Q: What does PBEsol give for ErAgSn (space group P-62m)?
A: The E$_{f}$ is -0.61 eV per atom.

Task: estimate the PET-OMAD-S (machine-learned potential) result for HfNb$_{2}$MoAs$_{4}$ (space group Pmm2).
Answer: E$_{f}$ -0.70 eV per atom

Task: estimate the r²SCAN result for Mg2Pb2SSe3 (space group P3m1).
Answer: E$_{f}$ -0.96 eV per atom

Q: What does PBEsol give for rubidium dichloroiodate (RbICl$_{2}$) (space group P6$_{3}$/mmc)?
A: The E$_{f}$ is -1.21 eV per atom.
When RbICl2 (Pnma) is measured, the formation enthalpy is -491.3 kJ/mol (powder, reaction calorimetry with aqueous silver nitrate).

Q: What does WC give for BaSn$_{2}$Te$_{3}$ (space group P$\bar{3}$m1) (P3m1 order with 33% unlike pairs) (remark: doubtful: it includes the strain energy of another functional's geometry)?
A: The E$_{f}$ is -0.73 eV per atom.

Task: estimate the LDA result for BaYLiTe$_{3}$ (space group P2$_{1}$/m) (remark: doubtful: it includes the strain energy of another functional's geometry).
Answer: E$_{f}$ -1.54 eV per atom

Q: What does MACE-MPA-0 (machine-learned potential) give for HgNiC$_{4}$N$_{4}$S$_{4}$ (space group I$\bar{4}$)?
A: The E$_{f}$ is 0.15 eV per atom.

Q: What does optB86b-vdW give for Mo$_{2}$TiSiC$_{4}$ (space group P3m1)?
A: The E$_{f}$ is 0.16 eV per atom.

Q: What does PBEsol give for Pb$_{2}$CdS$_{2}$Se (space group Imm2)?
A: The E$_{f}$ is -0.53 eV per atom.

Task: estimate the MACE-MPA-0 (machine-learned potential) result for Au4Cu3Hg (space group I4/mmm).
Answer: E$_{f}$ 0.01 eV per atom

Task: estimate the optPBE-vdW result for NbPt4Se8Te2 (space group P3m1).
Answer: E$_{f}$ -0.40 eV per atom

Q: What does LDA give for Sc2Sn3N4 (space group P-3m1)?
A: The E$_{f}$ is -0.84 eV per atom.

Task: estimate the RPA@PBEsol result for Na$_{2}$LiCoH$_{6}$ (space group Fm$\bar{3}$m) (remark: doubtful: it includes the strain energy of another functional's geometry).
Answer: E$_{f}$ -0.26 eV per atom

Q: What does rev-vdW-DF2 give for Au$_{3}$Cu$_{3}$Sn$_{2}$ (space group Pmmm) (remark: doubtful: it includes the strain energy of another functional's geometry)?
A: The E$_{f}$ is -0.01 eV per atom.

Q: What does WC give for MgCdZn2O4 (space group Pm) (remark: doubtful: it includes the strain energy of another functional's geometry)?
A: The E$_{f}$ is -1.63 eV per atom.

Q: What does MACE-MPA-0+D3(BJ) (machine-learned potential) give for Sc$_{2}$LiAgS$_{4}$ (space group Ima2)?
A: The E$_{f}$ is -1.59 eV per atom.

Task: estimate the r²SCAN result for Be$_{2}$Si$_{2}$NAs$_{3}$ (space group C2).
Answer: E$_{f}$ -0.38 eV per atom

Task: estimate the r²SCAN result for InHfZr$_{4}$N$_{4}$ (space group Cm).
Answer: E$_{f}$ -1.05 eV per atom

Q: What does HSE06 give for Co$_{2}$IrPd (space group P2$_{1}$/m) (remark: doubtful: it includes the strain energy of another functional's geometry)?
A: The E$_{f}$ is -0.09 eV per atom.

Q: What does PBEsol give for potassium tetrathioarsenate (K$_{3}$AsS$_{4}$) (space group I$\bar{4}$2m)?
A: The E$_{f}$ is -0.77 eV per atom.

Task: estimate the PBEsol result for VTiTaGe3 (space group Imm2).
Answer: E$_{f}$ -0.15 eV per atom

Task: estimate the PBEsol result for PrTeCl (space group P4/nmm).
Answer: E$_{f}$ -1.84 eV per atom

Q: What does RPA@r2SCAN give for InGaB$_{2}$N$_{4}$ (space group I$\bar{4}$2m)?
A: The E$_{f}$ is -0.28 eV per atom.

Q: What does SCAN give for SrCaCu$_{2}$As$_{2}$ (space group P$\bar{3}$m1) (remark: doubtful: it includes the strain energy of another functional's geometry)?
A: The E$_{f}$ is -0.91 eV per atom.

Q: What does PBEsol+D3(BJ) give for C$_{20}$F$_{18}$ (space group C2) (remark: doubtful: it includes the strain energy of another functional's geometry)?
A: The E$_{f}$ is -0.84 eV per atom.

Q: What does r²SCAN give for CaCoPd2Ga4 (space group R-3m) (remark: doubtful: it includes the strain energy of another functional's geometry)?
A: The E$_{f}$ is -0.50 eV per atom.

Task: estimate the HSE06 result for Ca$_{2}$ZnAsSb (space group Cmc2$_{1}$).
Answer: E$_{f}$ -1.00 eV per atom

Task: estimate the RPA@r2SCAN result for cesium bisulfide (CsHS) (space group P2$_{1}$/m).
Answer: E$_{f}$ -0.98 eV per atom
Experimentally, CsHS (Pm-3m) has a formation enthalpy of -263 kJ/mol (298 K).

Q: What does MACE-MPA-0 (machine-learned potential) give for MnNi$_{2}$Ga (space group P4/mmm)?
A: The E$_{f}$ is -0.28 eV per atom.
As measured, MnNi2Ga (Fm-3m) has a formation enthalpy of -119.2 kJ/mol (298 K, direct reaction calorimetry).

Q: What does LAK give for La$_{2}$PtBi$_{2}$ (space group P6$_{3}$/mmc) (remark: doubtful: it includes the strain energy of another functional's geometry)?
A: The E$_{f}$ is -1.04 eV per atom.

Task: estimate the r2SCAN+D3(BJ) result for K$_{2}$NaNF$_{6}$ (space group Fm$\bar{3}$m).
Answer: E$_{f}$ -1.76 eV per atom

Q: What does WC give for InGa$_{4}$AlP$_{6}$ (space group Pmm2) (remark: doubtful: it includes the strain energy of another functional's geometry)?
A: The E$_{f}$ is -0.39 eV per atom.